| Compound | Symmetry | Case | Method | Result | measured |
|---|---|---|---|---|---|
| Au2Sc | I4/mmm, tetragonal | non-spin-polarized | r²SCAN | heat of formation -0.87 eV/atom | Au2Sc (I4/mmm): formation enthalpy = -250.2 kJ/mol (high-temperature direct synthesis calorimetry) |
| ZnCa2Ge | P2_1/m, monoclinic | - | BEEF-vdW | heat of formation -0.51 eV/atom | - |
| Na2CN2 | C2/m | - | r²SCAN | crystal density 2.24 g/cm³; signed distance to the hull of all other phases (positive above) -161 meV/atom; energy of cohesion 4.45 eV/atom | - |
| sodium aluminum tetrafluoride | P2/c, monoclinic | - | r²SCAN | crystal density 3.02 g/cm³; signed distance to the hull of all other phases (positive above) 30 meV/atom; energy of cohesion 4.95 eV/atom | - |